Computed values

In3GaAlSb5 (R3m) | r2SCAN meta-GGA (remark: doubtful: the gap is so narrow that the bands may be crossed or inverted) | calculated smallest direct gap: 0.024 eV
alpha-caesium chloride (No. 221), (001) in-plane biaxial strain of +0.75% | AM05 | calculated smallest direct gap: 5.268 eV [lab value: unstrained CsCl (CsCl type, Pm-3m): band gap 8.3 eV (mostly low-temperature values)]
orthorhombic SiO2 (silicon(IV) oxide) (No. 33), (001) in-plane biaxial strain of +3% | GGA-PBE | calculated smallest direct gap: 5.452 eV [lab value: unstrained SiO2 (P42/mnm): optical gap 8.75 eV (single crystal, 290 K, optical absorption threshold)]
rhombohedral lithium tantalum niobium oxide (Li2TaNbO6) (No. 146) | GW (G₀W₀@PBE) | calculated smallest direct gap: 5.055 eV
cubic dirubidium sulfide, pressure: 3 GPa | HSE06@PBE | calculated smallest direct gap: 3.733 eV
α-arsenic(II) sulfide, [010]–[001] shear strain: +1.8% | PBE0@PBE | calculated smallest direct gap: 3.190 eV
Ag2TeO3 (Pma2) | HSE06@PBE | calculated smallest direct gap: 2.802 eV
wurtzite InP (P63mc) | PBE0@PBE | calculated smallest direct gap: 2.036 eV [lab value: InP (P63mc): band gap 1.42 eV (nanostructure, 300 K, photoluminescence)]
trigonal ordered Ge0.75Si0.25 (No. 156) | B3PW91 | calculated smallest direct gap: 1.133 eV
WMoS3Se (Cm), +1.5% biaxial strain in the (100) plane | HSE06@PBE | calculated smallest direct gap: 1.714 eV
orthorhombic ordered SnS1.5Se0.5 (No. 44), uniaxial strain ε = -1.2% along [100] | GGA-PBEsol | calculated smallest direct gap: 0.475 eV
monoclinic ordered Mg0.5Zn0.5O (No. 6), (010) in-plane biaxial strain of +2% | GGA-PBEsol | calculated smallest direct gap: 1.522 eV [lab value: Mg0.5Zn0.5O (alloy, P63mc): band gap 4.5 eV (film)]